According to GGA-PBE, AgCo3 [Pm-3m, No. 221] has a bulk modulus of 164 GPa.
At the GGA-PBEsol level, TiPdSi2 [P21/m, No. 11] (+2.4% biaxial strain in the (100) plane) shows a lattice constant a of 4.735 Å, a lattice constant b of 3.606 Å, a lattice constant c of 7.025 Å, a density of 5.830 g/cm³, a mean distance to the nearest neighbour of 2.425 Å and a shortest distance from Pd to its first shell of neighbours of 2.420 Å.
At the DFT-LDA level, a freestanding sheet of CdBr2 shows an electron affinity of 4.11 eV.
At the PET-MAD-S 1.6 (machine-learned potential) level, CaCd2Sb2 [P-3m1, No. 164] shows a volume of 28.9 Å³ per atom. Measurements on it find a volume of 28.44 Å³/atom (diffraction).
At the DFT-LDA level, MoNbSeTe3 [P3m1, No. 156] shows a density of states within about 0.2 eV of the Fermi level of 0.626 states/eV per atom.
At the rev-vdW-DF2 level, PbZrO3 [P4mm, No. 99] shows a volume of 14.7 Å³ per atom. Experimentally, PbZrO3 (Pbam) has a volume of 14.25 Å³/atom (300 K, diffraction).
At the PBEsol+SOC level, RuMo2Si6 [P-3m1, No. 164] shows a density of states within about 0.2 eV of the Fermi level of 0.551 states/eV per atom.
At the r2SCAN meta-GGA level, Pb3ZrTi2O9 [Pmm2, No. 25] (+2% biaxial strain in the (001) plane) shows an energy relative to the unstrained cell of 5.916 meV/atom and a mean in-plane stress, positive in tension of 3.735 GPa.